Simulation summary

With MS2, we obtain for a (001) film of Fe (about 13 Å thick) a net magnetization of 2.4 Bohr magnetons per atom.

With r²SCAN, we obtain for Se_I in rhombohedral Ca₂IP [R3̄m, rhombohedral] (dopant: Se, 14.3%) (remark: doubtful: the moment doesn't fit the electron count, so bands are partly filled on this k-mesh) a net μ_spin per cell of 0.853 μ_B and a highest spin moment of any atom of 0.056 μ_B.

With TPSS, we obtain for Si2CGe [P-4m2] a near-Fermi-level density of states (DOS, window half-width ≈ 0.4 eV) of 0.104 states/eV per atom.

Calculations on the rhombohedral ordered LiTa₀.₅Nb₀.₅O₃(112̄0) surface [R3̄, rhombohedral] (d_slab = 7.7 Å) with PBEsol yield a calculated minimum direct band gap of 2.782 eV.

Experiment gives Ga2O3 (C2/m) a volume of 10.44 Å³/atom (273 K, diffraction). Calculations on β-Ga₂O₃ [C2/m, monoclinic] with PBEsol yield a cell volume per atom of 11 Å^3/atom.

With PBEsol, we obtain for ScIn2AlO6 [R3] a B0 of 181 GPa.

Calculations on Va_In⁰ (site 1 of 6) in monoclinic AsIn₆P₄Sb [Pm, monoclinic] (24-atom supercell) with PBEsol yield a mean outward displacement of first-shell atoms from the defect site of -0.167 Å and a greatest distance moved by any host atom of 0.245 Å.

Calculations on Y substituting for Ca (4-fold site) in Ca2Sn [Pnma] (1 in 16) with SCAN (remark: doubtful: it includes the strain energy of another functional's geometry) yield an energy of substitution of 0.3 eV.

Calculations on CsRbSnF6 [P3m1] with PET-MAD-S 1.6+D3(BJ) (machine-learned potential) (remark: without LO-TO splitting) yield a highest Γ-point phonon frequency of 554 cm⁻¹.

Calculations on the trigonal ordered Cd₀.₅Hg₀.₅Te(112̄0) surface [P3m1, trigonal] (d_slab = 6.9 Å) with PBEsol yield an ionisation energy of 5.3 eV.

Calculations on TiPtSiGe [Pmn21] with PET-OMAD-S (machine-learned potential) yield a lowest zone-center optical phonon frequency (negative if imaginary) of 84.21 cm⁻¹.

Calculations on Ga_Sb⁰ in monoclinic Al₂AsGaSb₂ [Cm, monoclinic] (30-atom simulation cell, with respect to the elemental phases) with PBE+D3 (remark: doubtful: it includes the strain energy of another functional's geometry) yield an E_form of 1.8 eV.

Calculations on the (11-20) surface of In2AlAs2Sb [P3m1] (4.3 Å film) with HSE06 yield an ionisation energy of 5.5 eV.

Calculations on Sn_As in tetragonal ordered AlP₀.₇₅As₀.₂₅ [I4̄2m, tetragonal] (1-in-4 doping, with -0.5% equibiaxial strain parallel to (001)) with PBEsol (remark: doubtful) yield a net μ_spin per cell of 0.331 μ_B and a highest spin moment of any atom of 0.089 μ_B.

Calculations on orthorhombic ordered Hf₀.₂₅Ti₀.₅Zr₀.₂₅O₂ [Amm2, orthorhombic] with PET-MAD-S 1.6 (machine-learned potential) yield a cell volume per atom of 11 Å^3/atom.

Calculations on tetragonal AgAl₂F₈Tl [I4/mmm, tetragonal] with r²SCAN yield a harmonic average of the effective mass of holes over crystal directions of 1.241 m_e and a maximum zone-centre phonon frequency ω_max of the modelled cell of 700.6 cm⁻¹.

Calculations on the monoclinic AgMo(010) surface [P2₁/m, monoclinic] (d_slab = 10.2 Å) with PBEsol yield an average nearest-neighbor distance of 2.541 Å, a slab thickness between the outermost nuclei of 8.440 Å and a closest atom–atom distance of 2.340 Å.

Calculations on a two-dimensional (2D) nanosheet of rhombohedral ordered In₀.₅Ga₀.₅Se₀.₅Te₀.₅ [R3m, rhombohedral] (2-layer slab) with r2SCAN+rVV10 (remark: doubtful) yield an ionisation energy of 5.1 eV.

In experiments on HfO2 (phase not stated), the formation enthalpy is -1118 kJ/mol (298 K). With PBE, we obtain for HfO2 [P42/nmc] (remark: doubtful: it includes the strain energy of another functional's geometry) a formation energy from the elements of -3.6 eV/atom.

With PBEsol, we obtain for Mg_Sc in thortveitite-type O₇Sc₂Si₂ (dopant: Mg, 16.7%) a cell length a of 6.413 Å, a lattice parameter b of 8.556 Å, a c lattice constant of 4.715 Å, a mean dopant–neighbour distance over the 6 closest atoms of 2.124 Å and a volume change per atom of 0.048 %.

Calculations on Ta_Nb in tetragonal CNNbTi [P4/mmm, tetragonal] (sublattice concentration 1/8) with PBEsol yield a cell length a of 3.078 Å, a c lattice constant of 4.320 Å, a mean dopant–neighbour distance over the 6 closest atoms of 2.161 Å and a volume change per atom of 0.016 %.

With PBE, we obtain for orthorhombic LaNiPt₄ [Cmmm, orthorhombic] an average distance between Pt and its 6 nearest neighbours of 2.683 Å.

Calculations on Al_As⁰ in B3 AlAs (32-atom supercell) with PBEsol yield a mean outward displacement of first-shell atoms from the defect site of 0.099 Å and a greatest distance moved by any host atom of 0.099 Å.

Calculations on trigonal Mo₂Nb [P3̄m1, trigonal] with MACE-MPA-0 (machine-learned potential) yield a formation energy from the elements of -0.1 eV/atom.